First-principles data

In3P2Sb (P3m1), -1% biaxial strain in the (0001) plane by DFT-LDA -> energy relative to the unstrained cell 2.159 meV/atom, mean in-plane stress, positive in tension -1.268 GPa
MgAl2SnO6 (R32) by DFT-LDA -> mean electron mass 0.33 m_e
hcp Li (P63/mmc) by RPBE -> lowest optical phonon at the zone centre (negative if imaginary) 116.8 cm⁻¹
In3AlN4 (R3m), +0.8% biaxial strain in the (0001) plane by GFN1-xTB (tight binding) -> volume 16 Å³/atom
KMgSb (P4/nmm), (001) biaxial strain, ε = -3% by GGA-PBE -> strain normal to the (001) plane 2.315 %
Al3P2As (Imm2) by r2SCAN+D3(BJ) -> volume 21 Å³/atom
Na2KAlF6 (Fm-3m) by GGA-PBEsol -> energy of formation -3.0 eV/atom
NbTiSiGe (Pmmm) by PET-MAD-S 1.6 (machine-learned potential) -> energy of formation -0.4 eV/atom
ordered SnSSe0.5Te0.5 (P3m1), P3m1-ordered, unlike-pair fraction 30% by DFT-LDA (remark: doubtful: it includes the strain energy of another functional's geometry) -> energy relative to the P3m1 order with 40% unlike pairs 1.704 meV/atom
Pd5TlAs (P4/mmm), +2% [100] uniaxial strain by GGA-PBEsol -> density of states within about 0.2 eV of the Fermi level 0.157 states/eV per atom, energy relative to the unstrained cell 2.240 meV/atom, uniaxial stress, positive in tension 2.242 GPa
PbBr2 (lead(II) bromide) (P63mc) by GW (G0W0 from PBEsol) -> computed band gap 3.6 eV; vs experiment: PbBr2 (Pnma): band gap 4.1 eV (8 K, two-photon excitation spectroscopy)
Ga6P2AsSb3 (Pm) by GGA-PBEsol -> elastic Debye temperature 298.5 K